RPA@r2SCAN run on lithium phosphate in I-42m, No. 121 finished: heat of formation = -2.59 eV/atom [experiment: Li3PO4 (Pmn21): formation enthalpy = -2096 kJ/mol (powder, 298.15 K, evaluated thermochemical data)]
SevenNet-l3i5 (machine-learned potential) run on ordered YCuGe0.5Sn0.5 in P-6m2, No. 187 finished: heat of formation = -0.63 eV/atom
LDA run on niobium vanadium fluoride NbVF6 in I4/mmm, No. 139 (remark: doubtful: it includes the strain energy of another functional's geometry) finished: heat of formation = -3.05 eV/atom
PBEsol run on Sr2Ca2Mg2P2BiSb in Cm finished: heat of formation = -0.98 eV/atom
PBEsol run on ordered Mg0.5Cd0.5SnPAs in P1, No. 1 finished: heat of formation = -0.19 eV/atom
PET-MAD-S 1.6 (machine-learned potential) run on magnesium gallium tin nitride MgGa2SnN4 in Pmm2, No. 25 finished: heat of formation = -0.51 eV/atom
HSE06 run on Mg-Ti compound MgTi5 in P-6m2, No. 187 (remark: doubtful: it includes the strain energy of another functional's geometry) finished: heat of formation = 0.06 eV/atom
PET-OMat-S (machine-learned potential) run on Sc-Ag-Ga compound ScAgGa in Imm2, No. 44 finished: heat of formation = -0.45 eV/atom
rVV10 run on GaBr2 in C2/m finished: heat of formation = -0.98 eV/atom
PBEsol+D3(BJ)-ATM+SOC run on NaAgPo in P4/nmm finished: heat of formation = -0.32 eV/atom
PBEsol run on Sr4AsSe2I in P2/m, No. 10 finished: heat of formation = -1.75 eV/atom
r2SCAN run on Ti2TaAl5 in Pmmm finished: heat of formation = -0.42 eV/atom
r2SCAN run on MgZrIrCu in F-43m finished: heat of formation = -0.50 eV/atom
AM05 run on Ba2LiAgP2 in C2/m (remark: doubtful: it includes the strain energy of another functional's geometry) finished: heat of formation = -0.83 eV/atom
r2SCAN run on Sr3S2Se in P-3m1 finished: heat of formation = -2.43 eV/atom
rMS-RPBEl run on ordered PbS0.2Se0.8 in R3m, No. 160 finished: heat of formation = -0.33 eV/atom
RPA@r2SCAN run on Al-Pd compound AlPd3 in Pm-3m, No. 221 finished: heat of formation = -0.63 eV/atom
PBEsol run on lutetium bismuth oxide LuBiO4 in P2/c, No. 13 finished: heat of formation = -2.06 eV/atom
PBEsol run on lead titanium oxide PbTi2O5 in C2, No. 5 finished: heat of formation = -2.66 eV/atom
LDA run on Ba-In-Bi compound BaInBi in P3m1, No. 156 finished: heat of formation = -0.66 eV/atom
PET-MAD-S 1.6 (machine-learned potential) run on Ta2ZrTiN4 in Cmmm finished: heat of formation = -1.47 eV/atom
PET-OMat-S (machine-learned potential) run on ordered KBaAs0.5P0.5 in P-4m2, No. 115 finished: heat of formation = -0.72 eV/atom
PET-OMat-S+D3(BJ) (machine-learned potential) run on InAl3Sb4 in I-42m finished: heat of formation = -0.05 eV/atom
r2SCAN+D3(BJ)+SOC run on Sb3AlSe2S2Te2 in Cm (remark: doubtful: it includes the strain energy of another functional's geometry) finished: heat of formation = -0.39 eV/atom